{"formula": "BaZn2Si2", "sg": "P-3m1", "xc": "LDA", "formation energy [eV per atom]": -0.08}
{"formula": "Mg3La3AlGa2Si3", "sg": "C2", "xc": "HSEsol", "computed energy gap [eV]": 0.00}
{"formula": "Pb4Se2STe", "sg": "Cmmm", "xc": "r2SCAN", "a-axis lattice constant [Å]": 8.785, "unit cell dimension b [Å]": 12.43, "c-axis length [Å]": 4.396, "ρ_calc [g/cc]": 7.931, "average nearest-neighbor distance [Å]": 3.056}
{"formula": "Li2GeSiS4", "sg": "Fmm2", "xc": "LDA", "remark": "without LO-TO splitting", "top zone-centre optical mode [cm^-1]": 526}
{"formula": "CdPbAs2", "sg": "P-4m2", "xc": "HSE06", "remark": "doubtful: it includes the strain energy of another functional's geometry", "formation energy [eV per atom]": -0.04}
{"formula": "Hf4Nb4ZnIn", "sg": "Cmmm", "xc": "LDA", "mean density of states in a window of roughly ±0.2 eV centred on E_F [states/eV per atom]": 0.914}
{"formula": "Mg7BeSe8", "sg": "P3m1", "xc": "PET-OMat-S+D3(BJ) (machine-learned potential)", "V/N [Å^3/atom]": 24.5}
{"formula": "RaSrSeTe", "sg": "R3m", "xc": "PBEsol", "orientationally averaged effective hole mass (harmonic average) [m0]": 0.410}
{"formula": "tripotassium arsenide", "sg": "P63/mmc", "xc": "PBEsol", "B_0 [GPa]": 14}
{"formula": "TaZr3Mo3Al", "sg": "R3", "xc": "PBEsol", "elastic stiffness c33 [GPa]": 238.6, "elastic stiffness c44 [GPa]": 61.66, "VRH Poisson's ratio": 0.340, "isotropic aggregate V_P [km s⁻¹]": 5.156, "polycrystalline shear wave velocity [km s⁻¹]": 2.536, "Debye temperature from elastic constants [K]": 324.6}
{"formula": "niobium trialuminide", "sg": "P4/mmm", "xc": "PBEsol", "B_0 [GPa]": 110}
{"formula": "Ba2Sr2SbBr5", "sg": "Immm", "xc": "PET-OMat-S+D3(BJ) (machine-learned potential)", "VRH shear modulus G [GPa]": 10.91, "modulus of elasticity (Hill average) [GPa]": 28.33, "Γ-point frequency of the computational cell's topmost phonon branch [cm^-1]": 142.6, "VRH Poisson's ratio": 0.299, "isotropic aggregate V_P [km s⁻¹]": 2.995, "polycrystalline shear wave velocity [km s⁻¹]": 1.605}
{"formula": "monoclinic gallium sesquioxide", "xc": "r2SCAN+D4", "static dielectric constant": 10.9, "measured": "static permittivity 10 (β, monoclinic)"}
{"formula": "CdIrZn2", "sg": "I-4m2", "xc": "PET-OMat-S (machine-learned potential)", "remark": "without LO-TO splitting", "top zone-centre optical mode [cm^-1]": 195}
{"formula": "InAl4Sb5", "sg": "Imm2", "xc": "PBEsol", "isotropic aggregate V_P [km s⁻¹]": 4.375, "polycrystalline shear wave velocity [km s⁻¹]": 2.437, "Debye temperature from elastic constants [K]": 259.6}
{"formula": "PbFBr", "sg": "P21/m", "xc": "r2SCAN+rVV10", "V/N [Å^3/atom]": 26.5, "measured": "PbFBr (P4/nmm): volume 22.10 Å³/atom (diffraction)"}